{"formula": "anti-Ruddlesden-Popper Sr4P2O", "sg": "I4/mmm", "case": "+1.5% biaxial strain in the (001) plane", "xc": "HSE06@PBE", "calculated E_gap [eV]": 1.99}
{"formula": "In3GaO6", "sg": "R3", "case": "+1.2% biaxial strain in the (0001) plane", "xc": "PET-OMAD-S (machine-learned potential)", "strain energy [meV per atom]": 3.616, "⟨σ∥⟩ (tension positive) [GPa]": 3.995}
{"formula": "WMoS4", "sg": "No. 51", "case": "4 GPa", "xc": "LDA", "calculated lowest direct bandgap [eV]": 1.247, "expt.": "Mo0.5W0.5S2 (alloy, 2H, P63/mmc) at ambient pressure: smallest direct gap 1.94 eV (80 K, reflectance spectroscopy)"}
{"formula": "CrNbO4", "sg": "No. 65", "case": "under uniaxial strain of +0.75% in the [010] direction", "xc": "PBE", "maximum distance from Nb to its first-shell neighbors [Å]": 2.013, "mean transverse normal strain [%]": -0.107}
{"formula": "Fe7Co", "sg": "No. 12", "case": "under uniaxial strain of +1.5% in the [001] direction", "xc": "EAM (force field)", "strain energy [meV per atom]": 2.250, "tension-positive uniaxial stress [GPa]": 4.013}
{"formula": "InGa", "sg": "No. 39", "case": "under uniaxial strain of -1.2% in the [001] direction", "xc": "PBE", "density of states N(E) averaged over approximately EF ± 0.2 eV [states/eV per atom]": 0.260, "strain energy [meV per atom]": 0.336, "tension-positive uniaxial stress [GPa]": -0.378}
{"formula": "ZrTiO4", "sg": "No. 4", "case": "under uniaxial strain of -1.5% in the [010] direction", "xc": "PET-OMat-S (machine-learned potential)", "volume per atom [Å3/atom]": 10.9}
{"formula": "In2GaN3", "sg": "No. 8", "xc": "GFN1-xTB (tight binding)", "B0 [GPa]": 84}
{"formula": "Ti3TaSi8", "sg": "Cm", "case": "+3.6% uniaxial strain along [010]", "xc": "PBE", "calculated E_gap [eV]": 0.00}
{"formula": "Ti2NbPt", "sg": "No. 225", "xc": "PBE", "volume per atom [Å3/atom]": 16.1}
{"formula": "Al2ScIn3N6", "sg": "C2", "xc": "rSCAN", "electron effective mass m* [m₀]": 0.21}
{"formula": "Mg4S3Te", "sg": "P3m1", "xc": "r2SCAN", "volume per atom [Å3/atom]": 25.1}
{"formula": "HfSiO4", "sg": "No. 65", "xc": "HSE06@PBE", "calculated E_gap [eV]": 3.71, "expt.": "HfSiO4 (amorphous): band gap 6.0 eV"}
{"formula": "skutterudite NiSb3", "case": "ε_biax = -1.5% in the (110) plane", "xc": "optB86b-vdW", "density of states N(E) averaged over approximately EF ± 0.4 eV [states/eV per atom]": 0.518}
{"formula": "Mg4CdO5", "sg": "No. 71", "case": "8 GPa", "xc": "PBEsol", "volume per atom [Å3/atom]": 9.7}
{"formula": "nitratine (NaNO3)", "case": "strained +0.75% in shear between [0001] and [11-20]", "xc": "LDA", "electron effective mass m* [m₀]": 2.27}
{"formula": "Co2Ni5Al7", "sg": "No. 10", "case": "+2.4% biaxial (010) strain at constant perpendicular cell length", "xc": "LDA", "avg. NN distance rNN [Å]": 2.478, "shortest Al–X distance (X in the first shell) [Å]": 2.465, "maximum distance from Al to its first-shell neighbors [Å]": 2.951}
{"formula": "HfZr3C3N", "sg": "R3m", "xc": "r2SCAN", "heat of formation [eV atom⁻¹]": -1.37}
{"formula": "antifluorite Mg2Sn", "sg": "No. 225", "case": "4 GPa", "xc": "WC", "calculated E_gap [eV]": 0.00, "expt.": "Mg2Sn (antifluorite, Fm-3m) at ambient pressure: band gap 0.35 eV"}
{"formula": "B2NAs", "sg": "No. 187", "xc": "rVV10", "volume per atom [Å3/atom]": 14.0}
{"formula": "Ta2O5", "sg": "Cmmm", "xc": "r2SCAN", "remark": "doubtful", "electron effective mass m* [m₀]": 0.43}
{"formula": "Sc4YN5", "sg": "R-3m", "xc": "PBEsol", "remark": "doubtful: it includes the strain energy of another functional's geometry", "heat of formation [eV atom⁻¹]": -2.02}
{"formula": "ZnSiN2", "sg": "No. 156", "xc": "vdW-DF-cx", "volume per atom [Å3/atom]": 10.6}
{"formula": "YInN2", "sg": "No. 129", "xc": "HSE06", "calculated lowest direct bandgap [eV]": 1.842}